DFT results

Calculations on ZnNi$_{2}$Mn [Pmmm] with PBE+rVV10L yield a density of states within about 0.2 eV of the Fermi level of 0.440 states/eV per atom, a mean Fermi velocity of 4.503 10⁵ m/s, a spin polarisation near the Fermi level of 3.51 % and a largest spin moment on one atom of 3.375 μB. With PET-OMat-S (machine-learned potential), we obtain for InFe$_{2}$O$_{4}$ [R$\bar{3}$m] (+3% (0001) biaxial strain) an energy relative to the unstrained cell of 16.96 meV/atom and a mean in-plane stress, positive in tension of 7.024 GPa. With DFT (PBEsol), we obtain for Pt2NBr [P-4m2] a density of 12.45 g/cm³, a mean distance to the nearest neighbour of 2.158 Å and a lattice constant a of 3.106 Å. Calculations on ordered Sc$_{0.5}$Al$_{0.5}$N [P3m1] with DFT (PBEsol) yield a static permittivity of 11.7. Calculations on CoNiF4 [Cmmm] (+3.6% biaxial strain in the (001) plane) with DFT (PBE) yield a volume of 12.2 Å³ per atom. With DFT (PBE), we obtain for ZrSiC2 [P3m1] a density of 4.420 g/cm³, a mean distance to the nearest neighbour of 1.992 Å, a lattice constant a of 3.342 Å and a mean distance from the Zr site to its 4 nearest neighbours of 2.149 Å. Calculations on ordered PbGe$_{2.5}$Si$_{2.5}$ [P3m1] (+0.8% (0001) biaxial strain) with r2SCAN meta-GGA yield a strain normal to the (0001) plane of -0.344 %. Calculations on InBSBr$_{4}$ [F$\bar{4}$3m] with DFT (PBE) yield a volume of 32.7 Å³ per atom. With DFT (PBEsol), we obtain for Li6O2ClBr [P4/mmm] (-1% biaxial strain in the (001) plane) a volume of 11.6 Å³ per atom. Calculations on tantalum mononitride [P6$_{3}$/mmc] with DFT (PBE) yield a volume of 10.9 Å³ per atom. In the lab, TaN (P63/mmc) shows a volume of 9.89 Å³/atom (diffraction). With r2SCAN meta-GGA, we obtain for ZrWMo2N4 [P2/m] (+3% uniaxial strain along [010]) a longest distance from Mo to its first shell of neighbours of 2.243 Å and a mean transverse strain of -0.793 %. Calculations on ordered VS$_{0.5}$Se$_{1.5}$ [P3m1] (at the lattice parameters of W$_{2}$SSe$_{3}$) with DFT-LDA yield a net moment of 0.19 μB per atom.